DFT results

Within HSE06 hybrid DFT, BaLa<sub>4</sub>Y<sub>4</sub> (I4/mmm) is found to have a formation energy of 0.1 eV per atom.
Ag2ZnGa2S5 (Cm) was studied in r²SCANh, where its calculated band gap equals 1.6 eV.
Within MACE-MPA-0 (machine-learned potential), wolframite-type MnMoO<sub>4</sub> (-0.75% biaxial strain parallel to (001)) is found to have a volume of 12 Å³ per atom. Experimentally, unstrained MnMoO4 (C2/m) has a volume of 14.23 Å³/atom (diffraction).
Li<sub>2</sub>Si<sub>3</sub>O<sub>7</sub> (Pbcm) (uniaxial [100] strain of +0.8%) was studied in GGA-PBEsol, where its calculated band gap equals 5.3 eV.
Within GGA-PBEsol, Co4Ga (I4/m) (-3.6% biaxial strain in the (001) plane, other dimensions held) is found to have a mean distance to the nearest neighbour of 2.352 Å, a shortest distance from Ga to its first shell of neighbours of 2.405 Å and a longest distance from Ga to its first shell of neighbours of 2.446 Å.
SnZnSSe (P3m1) (+3% biaxial strain parallel to (0001)) was studied in rev-vdW-DF2 (remark: doubtful: two programs disagree under rev-vdW-DF2), where its energy relative to the unstrained cell equals 13.10 meV/atom.
Within N12, NaLaZr2O6 (Pmn21) (remark: doubtful: it includes the strain energy of another functional's geometry) is found to have an energy relative to the R3 structure of -13.85 meV/atom.
Within GGA-PBEsol, Ru<sub>7</sub>RhNi<sub>2</sub> (P3m1) is found to have a formation energy of 0.1 eV per atom.
Within DFT-LDA, Hf<sub>4</sub>Zr<sub>2</sub>CoBi<sub>2</sub> (Amm2) is found to have a density of states within about 0.2 eV of the Fermi level of 0.707 states/eV per atom.
SrIrNi (Imma) (uniaxially strained by +1.6% along [100], zero transverse strain) was studied in PET-OMat-S (machine-learned potential), where its energy relative to the unstrained cell equals 3.126 meV/atom and its uniaxial stress, positive in tension equals 3.382 GPa.
RuNi<sub>2</sub>Al<sub>3</sub> (P4/mmm) was studied in GGA-PBEsol (remark: without LO-TO splitting), where its highest zone-center phonon frequency equals 378 cm⁻¹.
Within r2SCAN meta-GGA, Zr<sub>4</sub>N<sub>2</sub>O<sub>5</sub> (I4cm) (+1% biaxial strain parallel to (110)) is found to have a static dielectric constant of 29.
Sc<sub>4</sub>Ag<sub>2</sub>InAl (R-3m) was studied in BLYP, where its density of states within about 0.2 eV of the Fermi level equals 0.861 states/eV per atom.
Within HSE06 hybrid DFT, SnCdSe<sub>2</sub> (P3m1) is found to have a calculated smallest direct gap of 1.185 eV.
Within MACE-MPA-0 (machine-learned potential), Sc<sub>4</sub>InGaN<sub>2</sub> (P-6m2) is found to have a volume of 17 Å³ per atom.
C<sub>10</sub>H<sub>8</sub>Br<sub>2</sub>Cl<sub>2</sub>As<sub>2</sub>Pt (P-1) was studied in r²SCAN+D3(BJ), where its mean electron effective mass equals 0.79 electron masses.